compound, space group, system, theory, result, experiment
Sr3Cd11, No. 71, -, r²SCAN, net magnetic moment μ 0.00 μ_B/atom, -
(100) BeCdSn2P4 surface, No. 82, -, r²SCAN+rVV10, specific surface energy 0.98 J m-2, -
Cu2BeSiTe4, I-42m, -, "HSEsol, of the electrons alone, at long wavelengths", birefringence 0.092; RI 2.991, -
GaAlAsP, I212121, -, r²SCAN, theoretical density 3.90 g/cm³; signed distance to the hull of all other phases (positive above) 19 meV/atom; cohesion energy 3.75 eV atom⁻¹, -
ScCoSi, No. 62, -, PBEsol, formation energy per atom -0.91 eV atom⁻¹, -
orthorhombic indium orthovanadate, -, -, "a photodiode's simulation (drift-diffusion, with HSE06's gap and AMSET on r²SCAN's bands)", photodiode 3 dB bandwidth 0.68 GHz; η × f_3dB 0.67 GHz; saturation current density J_sat 86.0 A/cm²; photodiode quantum efficiency (QE) at 248 nm 99 %, -
Sb2SeCl, R-3m, (0001) surface, r²SCAN+rVV10, E_vac − EF 4.51 eV, -
Ga4GeSb2Te, No. 121, -, r²SCAN+rVV10, maximum acousto-optic figure of merit M2 for longitudinal waves 123.20 10⁻¹⁵ s³/kg; largest Brillouin scattering figure of merit n⁷p²/ρv 5152.2 10⁻⁹ m² s/kg; pressure dependence of the mean index of refraction d⟨n⟩/dP -50.73 10⁻³ per GPa; max. stress optical coefficient (SOC) 20.2 per TPa, -
Ge(SeO3)2, No. 14, -, "r²SCANh, of the electrons alone, at long wavelengths", birefringence 0.113; RI 1.787, -
Ca2Hf7O16, No. 148, -, HSE06, mean atomic volume 12.2 Å³/atom, volume = 12.21 Å³/atom (diffraction)
MgNi2F6, No. 136, "temperature: 300, grain: 20, mass of: Mg, mass: 58.7", "Boltzmann equation in r²SCAN+U, with Mg's mass set to 58.7", "mean relative phonon linewidth at 300 K (BTE, r2SCAN+U, one element's mass changed) 1.36 %; κC/(κP + κC) at T = 300 K (phonon BTE, r2SCAN+U, mass substitution on one element) 4.24 %; four-phonon scattering fraction for heat-carrying phonons at 300 K (BTE, r2SCAN+U, one element's mass changed) 7.7 %; mean free path above which phonons carry half of the heat at 300 K (Boltzmann transport equation, r²SCAN+U, altered mass for one element) 25.0 nm", -
NaLiS, No. 129, -, r²SCAN, elastic shear modulus 26 GPa; modulus of elasticity in tension 64 GPa, -